According to HSE06+D3(BJ), Hg2AsI2 (P-1) has a theoretical smallest direct gap of 2.332 eV, a hole mass (harmonic mean over directions) of 0.677 m_e, a shear modulus (Hill average) of 9.69 GPa, a Young's modulus (Hill average) of 24.80 GPa, a Poisson's ratio (Hill average) of 0.280 and a longitudinal speed of sound in a polycrystal of 2.044 km/s.
According to DFT-PBEsol, rhombohedral LiSbTe2 (No. 166) has a theoretical smallest direct gap of 0.717 eV.
At the sX-LDA level, GeS (P3m1) shows a theoretical smallest direct gap of 1.490 eV. In experiments on GeS (Pnma), the smallest direct gap is 1.7 eV (single crystal, 20 K, photoreflectance).
According to hybrid DFT (HSE06), tetragonal ZrGeO4 (No. 88) (+4.5% equibiaxial strain in (001), other strain components zero) has a theoretical smallest direct gap of 5.133 eV.
At the DSH level, monoclinic Sr2SiS4 (No. 11) shows a theoretical smallest direct gap of 5.050 eV. In experiments on Sr2SiS4 (P21/m), the optical gap is 4.35 eV (roughly, the onset of absorption, at an unstated temperature, by diffuse reflectance, on a powder).
According to DFT-PBEsol, Ba2CaSe3 (P-3m1) (on the lattice of Ba2CaS3) has a theoretical smallest direct gap of 1.855 eV.
According to hybrid DFT (HSE06), monoclinic GePb2Te3 (No. 12) (fixed GeSn2Te3 cell) has a theoretical smallest direct gap of 0.888 eV.
According to PBE0, tetragonal ordered In2CS0.5Se0.5 (No. 82) has a theoretical smallest direct gap of 1.869 eV.
At the B3LYP level, trigonal Hg2CdTe3 (No. 156) shows a theoretical smallest direct gap of 0.494 eV.
According to hybrid DFT (HSE06), tetragonal InKSe2 (No. 119) has a theoretical smallest direct gap of 2.038 eV. Experiment gives InKSe2 (C2/c) a band gap of 2.71 eV (film, UV/visible spectroscopy).
According to rVV10, monoclinic Si (No. 11) (at 6 GPa) has a theoretical smallest direct gap of 0.320 eV. Experimentally, Si (diamond, Fd-3m) at ambient pressure has a smallest direct gap of 3.4 eV (approximate).
At the vdW-DF2 level, trigonal Pt2Hf3SSe9 (No. 156) (fixed Hf3Zr2SSe9 cell) shows a theoretical smallest direct gap of 1.069 eV.
According to DD-PBE0, Cs3Au3P2 (R-3m) (+2.25% uniaxial strain along [11-20]) has a theoretical smallest direct gap of 2.032 eV.
At the hybrid DFT (HSE06) level, orthorhombic NiCaC2 (No. 38) (remark: doubtful) shows a theoretical smallest direct gap of 0.805 eV.
At the hybrid DFT (HSE06) level, trigonal ordered Ti0.5Hf0.5S0.5Se1.5 (No. 156) (at 1 GPa) (remark: doubtful) shows a theoretical smallest direct gap of 0.738 eV.
According to MN12-SX, r-BN has a theoretical smallest direct gap of 6.303 eV. In the lab, BN (hexagonal layered, P63/mmc) shows a smallest direct gap of 6.36 eV (film, 300 K, photocurrent excitation spectroscopy).
At the GW (G0W0@r²SCAN) level, monoclinic ordered Pb2CdS1.5Se1.5 (No. 12) (+0.75% uniaxial deformation along [010]) shows a theoretical smallest direct gap of 1.173 eV.
At the MS2 level, MgTe (R3m) (+1% biaxial strain in the (0001) plane, other dimensions held) shows a theoretical smallest direct gap of 3.005 eV. Experiment gives unstrained MgTe (F-43m) a band gap of 3.6 eV.
According to hybrid DFT (HSE06), Ba3Sb2O8 (R-3m) (+2.4% biaxial strain in the (0001) plane, other dimensions held) has a theoretical smallest direct gap of 4.623 eV, an energy relative to the unstrained cell of 7.959 meV/atom and a mean in-plane stress, positive in tension of 2.848 GPa.
At the hybrid DFT (HSE06) level, tetragonal Na3H2At (No. 139) (-2% biaxial strain parallel to (001)) shows a theoretical smallest direct gap of 4.654 eV.
According to MN15, tetragonal AlZn2CuS4 (No. 121) has a theoretical smallest direct gap of 4.793 eV.
According to hybrid DFT (HSE06), tetragonal BaO2 (I4/mmm) (-1.5% uniaxial strain along [110]) has a theoretical smallest direct gap of 3.814 eV, an energy relative to the unstrained cell of 1.559 meV/atom and a uniaxial stress, positive in tension of -2.039 GPa.
At the hybrid DFT (HSE06) level, rhombohedral CaGeIn4O8 (No. 160) shows a theoretical smallest direct gap of 2.726 eV.
According to GW (G0W0@r²SCAN), tetragonal Al2Sr3O6 (No. 139) has a theoretical smallest direct gap of 4.027 eV. When Al2Sr3O6 (Pa-3) is measured, the band gap is 6.3 eV.